FeSb<sub>2</sub> (I4/mcm), in the FeBi<sub>2</sub> lattice; HISS (remark: doubtful; without LO-TO splitting); top optical phonon 129 cm-1; vs experiment: unstrained FeSb2 (orthorhombic Pnnm): highest zone-centre phonon 269.1 cm⁻¹ (single crystal, 295 K, infrared reflectance)
TaAu<sub>2</sub> (P6<sub>3</sub>/mmc); PET-OMat-S (machine-learned potential); bulk modulus 187 GPa
Ir<sub>2</sub>CuPtAl<sub>4</sub> (C222); r2SCAN meta-GGA; mean distance from Pt to its 12 nearest neighbours 2.714 Å
Zr<sub>2</sub>Pt<sub>2</sub>GeSi (R3m); HSEsol; calculated band gap 1.64 eV
Ti<sub>2</sub>Co (I4/mmm), at a pressure of 8 GPa; r2SCAN+SOC; net moment 0.17 μB/atom
MgCdZn4Se4STe (P1); DFT-LDA (remark: doubtful: it includes the strain energy of another functional's geometry); energy of mixing from Mg2Zn4Se4STe and Cd2Zn4Se4STe in the P1 structure 3.856 meV/atom
POFCl<sub>2</sub> (P2<sub>1</sub>/c), at a pressure of 8 GPa; evGW0@PBEsol; calculated smallest direct gap 9.029 eV
ScPt<sub>2</sub>Al<sub>3</sub> (P6/mmm); HSE06 hybrid DFT; calculated band gap 0.00 eV
InSe (Pnnm); DD-RSH-CAM; calculated band gap 1.55 eV; vs experiment: InSe (γ): band gap 1.25 eV (direct, bulk)
TiCoCuSn (F-43m); PET-OMat-S (machine-learned potential) (remark: without LO-TO splitting); top optical phonon 221 cm-1
D019 Fe3Sn (P63/mmc), +5.4% shear strain between [11-20] and [0001]; r2SCAN meta-GGA (remark: without LO-TO splitting); top optical phonon 272 cm-1
Mg3Pd2Ag3 (P-62m); TPSS; density of states within about 0.2 eV of the Fermi level 0.336 states/eV per atom
Rh3Zn (P63/mmc); r2SCAN+SOC; volume 13.7 Å³/atom
ZnCdO<sub>2</sub> (P4/mmm); r2SCAN meta-GGA; volume 11.6 Å³/atom
CaB<sub>2</sub>Te<sub>4</sub> (Cccm); DFT-LDA; energy of formation -0.21 eV/atom
InGaSe<sub>3</sub> (Cc); PET-OMat-S (machine-learned potential); volume 28.9 Å³/atom
Rb<sub>2</sub>NiBr<sub>5</sub> (I4mm); r2SCAN meta-GGA (remark: doubtful); hole mass (harmonic mean over directions) 1.626 m_e
In3AlAs4 (P3m1); SCAN+rVV10; calculated band gap 0.39 eV
SrMgSn<sub>2</sub>Al (I-4m2); BEEF-vdW; resistivity times mean free path, ρλ (along c) 14.10 10⁻¹⁶ Ω m²
Nb<sub>2</sub>PtNi (I4/mmm); r2SCAN meta-GGA; calculated band gap 0.00 eV
Cu<sub>2</sub>HgPbSe<sub>2</sub>Te<sub>2</sub> (Fmm2); PET-OMAD-S (machine-learned potential); volume 27.6 Å³/atom
KAg<sub>3</sub>ZrSe<sub>4</sub> (P-43m), +1.6% uniaxial deformation along [110]; r2SCAN meta-GGA; lowest optical phonon at the zone centre (negative if imaginary) 36.05 cm⁻¹
In<sub>4</sub>Al<sub>2</sub>NAs<sub>5</sub> (Pm); r2SCAN meta-GGA; mean distance from the As site to its 4 nearest neighbours 2.556 Å
hexagonal MgB<sub>2</sub>; HSE12s; calculated band gap 0.00 eV; vs experiment: band gap 0 eV (a metal, no gap)